orthorhombic PdNi$_5$ [Cmmm] | HSEsol (remark: doubtful: the cell isn't fully relaxed) | cell volume per atom 11.6 Å³/atom
monoclinic ordered Sn$_{0.5}$Si$_{2.5}$Pb [Cm] | r2SCAN | calculated E$_{gap}$ 0.00 eV
Cu2ScAlCl8 [C2] | HSE06 | calculated E$_{gap}$ 4.18 eV
orthorhombic copper(I) dicyanamide (CuC$_2$N$_3$) [Cmcm], (001) in-plane biaxial strain of +1% | r2SCAN+D3(BJ) (remark: without LO-TO splitting) | highest phonon wavenumber at q = 0 (without LO–TO splitting) 2402 cm^-1 [measured: unstrained CuC2N3 (Cmcm): highest zone-centre phonon 2294 cm⁻¹ (powder, Raman and infrared spectroscopy)]
trigonal Ti$_6$N [P$\bar{3}$1m] | LDA (VWN) | mean density of states in a window of roughly ±0.2 eV centred on E$_F$ 0.930 states/eV per atom
cubic Pb$_3$P$_4$ [P$\bar{4}$3m] | LDA | mean density of states in a window of roughly ±0.2 eV centred on E$_F$ 0.747 states/eV per atom
trigonal CoCuIn$_3$ [P3m1], (11$\bar{2}$0) in-plane biaxial strain of +3% | PBEsol | mean density of states in a window of roughly ±0.2 eV centred on E$_F$ 0.395 states/eV per atom | ħω_p (directional average) 4.197 eV | orientationally averaged ρλ figure of merit 16.65 10⁻¹⁶ Ω m² | energy relative to the unstrained structure 15.97 meV atom⁻¹ | average in-plane stress (tensile positive) 4.485 GPa
tetragonal K$_2$CaCdBi$_2$ [P$\bar{4}$m2], lattice fixed to that of K$_2$CaCdSb$_2$ | HSE06 | calculated E$_{gap}$ 0.77 eV
TaTi2Mo5 [I4/mmm] | EAM (force field) (remark: without LO-TO splitting) | highest phonon wavenumber at q = 0 (without LO–TO splitting) 306 cm^-1
Al6PSb5 [P3m1] | PET-MAD-S 1.6 (machine-learned potential) (remark: without LO-TO splitting) | highest phonon wavenumber at q = 0 (without LO–TO splitting) 410 cm^-1
tetragonal TiZnSb [P4/nmm] | PET-OMat-S (machine-learned potential) | min. optical phonon freq. at Γ (imag. as negative) 60.93 cm^-1
Co10SiGe [Imm2] | MACE-MPA-0 (machine-learned potential) | shear sound speed (polycrystalline) 2.900 km s⁻¹ | Debye temperature from elastic constants 436.1 K
cubic AsCu$_3$ [Pm$\bar{3}$m], 3 GPa | PET-OMAD-S (machine-learned potential) | min. optical phonon freq. at Γ (imag. as negative) 111.5 cm^-1
FrRbAg2Te2 [P-3m1], at 1.5 GPa | HISS | calculated smallest valence-to-conduction band gap at the same k-point 1.686 eV
monoclinic ordered ZnTe$_{0.5}$Se$_{0.5}$ [Cm] | Stillinger-Weber (force field) | Voigt–Reuss–Hill shear modulus 9.85 GPa | Hill Young's modulus E$_H$ 27.76 GPa | highest zone-center phonon frequency of the computed cell 308.4 cm^-1 | excess enthalpy over a mechanical mixture of I4/m ZnSe and I4/m ZnTe 9.512 meV atom⁻¹ | Poisson's ratio (Hill) 0.409 | aggregate compressional wave velocity V$_P$ 3.900 km s⁻¹
rhombohedral MgAsSe$_3$ [R$\bar{3}$] | rVV10 | bulk modulus 29 GPa